As measured, GeTe (Fm-3m) has a volume of 27.27 Å³/atom (diffraction). PET-OMAD-S (machine-learned potential) gives α-GeTe (R3m) a volume of 26.1 Å³ per atom.